First-principles data

Task: estimate the optB88-vdW result for rock-salt NaF.
Answer: volume 12 Å³/atom
Measurements on it find a volume of 12.44 Å³/atom (303 K, diffraction).

Q: What does PET-OMATPES (a learned potential that was trained on r2SCAN), at its own relaxed structure and not DFT's give for Heusler Co2VGa?
A: The formation energy is -0.3 eV/atom.
Experimentally, Co2VGa (Fm-3m) has a formation enthalpy of -113 kJ/mol (at 298 K, by direct synthesis calorimetry).

Task: estimate the HSE06+D3 result for clinopyroxene CaFeSi2O6 (remark: of the electrons alone, at long wavelengths).
Answer: refractive index 1.74 and birefringence 0.0294
As measured, it has a refractive index of 1.74 (hedenbergite, at 589 nm, mean refractive index) and a size of the birefringence of 0.027 (hedenbergite, at 589 nm).

Q: What does r2SCAN0 give for Na2Ti6O13 (space group C2/m)?
A: The calculated band gap is 5.8 eV.
As measured, it has a band gap of 3.5 eV (powder).

Task: estimate the PBE0 result for wurtzite CuH.
Answer: formation energy 0.0 eV/atom
In experiments on CuH (P63mc), the formation enthalpy is 5.1 kcal/mol (298 K).

Task: estimate the LAK result for Sr2(VO)3(SeO3)5 (space group Pnma) (remark: in its own antiferromagnetic order).
Answer: net magnetic moment 0.0 μB/atom

Q: What does PBE0 give for chalcopyrite ZnGeAs2?
A: The calculated least direct gap is 1.57 eV.
Measurements on it find a band gap of 1.15 eV.

Q: What does vdW-DF-cx give for rock-salt MnO (space group Fm-3m) (remark: in its own antiferromagnetic order)?
A: The net magnetic moment is 0.0 μB/atom.

Q: What does DFT-PBE give for ZnTe?
A: The lattice constant a is 6.181 Å.
In experiments on it, a = 6.1 Å (cubic).

Q: What does DFT-r2SCAN give for AuGa2 (space group Fm-3m)?
A: The volume is 19 Å³/atom.
When AuGa2 (Fm-3m) is measured, the volume is 18.57 Å³/atom (diffraction).

Task: estimate the QSGW result for β-RuP4 (space group P-1) (on the r2SCAN structure).
Answer: calculated band gap 1.8 eV
As measured, it has a band gap of 0.64 eV (h, triclinic, powder, 400 to 550 K, thermal gap, twice the resistivity activation energy, resistivity vs temperature).

Q: What does HSEsol give for Cs2TeI6 (space group Fm-3m)?
A: The calculated least direct gap is 2.17 eV.

Q: What does SCAN give for tetragonal CsO2 (space group I4/mmm)?
A: The net magnetic moment is 0.3 μB/atom.

Task: estimate the optB88-vdW result for hexagonal La2O3 (space group P-3m1).
Answer: bulk modulus 119 GPa
Experiment gives it a bulk modulus of 113 GPa (powder, high-pressure equation of state).

Task: estimate the r2SCAN0 result for pyrochlore Y2Ti2O7 (space group Fd-3m).
Answer: calculated band gap 5.7 eV

Task: estimate the PBEsol+U, on the crystal relaxed again in that, with a U of 3.5 eV on Fe result for chalcopyrite CuFeS2 (remark: the highest of several in any direction).
Answer: LO phonon at Γ 372 cm⁻¹